Calculated properties

Mg5La [F-43m] by PET-OMAD-S (machine-learned potential) (remark: without LO-TO splitting) -> ω_max(Γ) 321 1/cm
AlGa2Te4 [C2] by r²SCAN (remark: doubtful: the cells may differ in a second way, such as a distortion that only some of them made, so their differences needn't come from the stated change) -> density of states within about 0.4 eV of the Fermi energy 0.451 states/eV per atom
Hg6Mg2Sr [Immm], (001) in-plane biaxial strain of +2.4% by HSE -> atomic volume 26.1 Å³/atom
Ga4Al4TeSe7 [P3m1], -0.75% biaxial strain in the (0001) plane by rev-vdW-DF2 -> atomic volume 25.4 Å³/atom
γ-nitrogen, at 4 GPa by HSE06+D3 -> unit-cell parameter c 4.746 Å, mass density 1.568 g cm⁻³, mean nearest-neighbor separation 1.100 Å [experimental value: N2 (solid) at ambient pressure: density = 1.026 g/cm³ (solid)]
SnAuCo2 [P4/mmm], (100) in-plane biaxial strain of -2% by MVS -> density of states within about 0.2 eV of the Fermi energy 1.085 states/eV per atom, average Fermi velocity 2.598 10⁵ m/s, spin polarization near the Fermi level -62.77 %, largest single-site spin moment (m_max) 1.375 μ_B
SnAgMn2Se4 [I-42m] by r²SCAN -> largest single-site spin moment (m_max) 4.291 μ_B
SnAl2ZnN4 [Pm], (001) in-plane biaxial strain of +2% by PET-MAD-S 1.6 (machine-learned potential) -> energy relative to the unstrained structure 10.31 meV atom⁻¹, mean in-plane normal stress in the tension-positive convention 6.815 GPa
C3H4I2O2 [P21/c] by DFT-LDA -> calculated energy band gap 2.70 eV
TiW2TaC4 [C2/m] by MACE-MPA-0 (machine-learned potential) -> min. optical phonon freq. at Γ (imag. as negative) 47.31 1/cm
PtTiO4 [Imm2] by rev-vdW-DF2 -> formation energy -1.94 eV/atom
Cd6HgTe7 [I-4m2] by optB88-vdW (remark: doubtful: it includes the strain energy of another functional's geometry) -> formation energy -0.35 eV/atom
Zn3Be2SSe4 [I-4m2] by GGA-PBEsol -> single-crystal elastic constant C13 57.52 GPa, single-crystal elastic constant C33 108.6 GPa, single-crystal elastic constant C44 46.43 GPa, polycrystalline Poisson's ratio ν (Hill average) 0.287, longitudinal wave speed c_L in a polycrystal 5.050 km/s, transverse acoustic velocity v_T in polycrystalline form 2.758 km/s
cobalt thiogallate [P-3m1] by rVV10 -> calculated energy band gap 0.00 eV
Li2CdPbO4 [P2/m] by SevenNet-l3i5 (machine-learned potential) -> atomic volume 12.2 Å³/atom
Ag7Mn [I4/mmm] by SevenNet-0 (machine-learned potential) (remark: doubtful) -> G_H 17.60 GPa, polycrystalline Young's modulus (Hill) 49.62 GPa, polycrystalline Poisson's ratio ν (Hill average) 0.410, longitudinal wave speed c_L in a polycrystal 3.485 km/s, transverse acoustic velocity v_T in polycrystalline form 1.362 km/s, θ_D from the mean sound velocity 176.3 K
AlPd3PtIr3 [C2/c] by r²SCAN -> atomic volume 14.4 Å³/atom
NbRuO4 [Cmmm], on the lattice of NbGeO4 by GGA-PBEsol -> net magnetization 0.14 Bohr magnetons per atom
MnK2GeF6 [R-3], parallel spin alignment by HSE -> calculated energy band gap 4.09 eV
Cr3Nb3C2N4 [P3m1] by MACE-MPA-0 (machine-learned potential) -> formation energy -0.52 eV/atom
stibnite (antimony trisulfide), +1.5% (100) biaxial strain, out-of-plane dimension fixed by r²SCAN+D3(BJ) -> mean nearest-neighbor separation 2.503 Å, minimum first-shell distance around S 2.463 Å, longest S–neighbour distance in the first coordination sphere 2.690 Å
HfTi2CrN4 [R3m], at 8 GPa by PBEsol+DMFT -> highest long-lived on-site d-electron moment in the paramagnetic (PM) phase 1.755 μ_B, maximum instantaneous local moment of a d shell 2.342 μ_B
ZrSc2Cd [P4/mmm], (001) in-plane biaxial strain of +1.5% by GGA-PBEsol (remark: doubtful) -> energy relative to the unstrained structure 1.910 meV atom⁻¹
In2AgCo2Pd3 [R3m] by r²SCAN -> mass density 10.17 g cm⁻³, mean nearest-neighbor separation 2.700 Å, length of lattice vector a 4.480 Å, unit-cell parameter c 21.84 Å, average first-shell bond length around the Co site 2.843 Å
AlAu2AsSe4 [I-4] by HSE (remark: doubtful) -> effective mass of electrons 0.56 m0
PaRbF6 [Cmme], at 2.5 GPa by rVV10 -> atomic volume 16.8 Å³/atom [experimental value: PaRbF6 (Cmme) at ambient pressure: volume = 17.73 Å³/atom (diffraction)]
Ga5Ir2 [C2/c], -2% uniaxial deformation along [010] by GGA-PBEsol -> calculated energy band gap 0.00 eV
AuAgK8Br6 [Immm] by PET-OMAD-S (machine-learned potential) -> compression modulus 14 GPa
Cd2Ge2PBi2As [P1], P1 atomic arrangement with 50% mixed pairs by SevenNet-l3i5 (machine-learned potential) -> atomic volume 30.0 Å³/atom
ZrBi2Ag2O4Se2 [I4/mmm], (001) in-plane biaxial strain of +1.5% by HSE (remark: doubtful) -> extinction coefficient at 589 nm 0.205
InAuNi2 [Pm-3m] by HSE (remark: doubtful: it includes the strain energy of another functional's geometry) -> relative energy E_rel (reference: Fm-3m ordering) 42.04 meV atom⁻¹
MnBa2B2O6 [C2/m], antiferromagnetic order between adjacent (001) planes by vdW-DF-cx -> net magnetization 0.00 Bohr magnetons per atom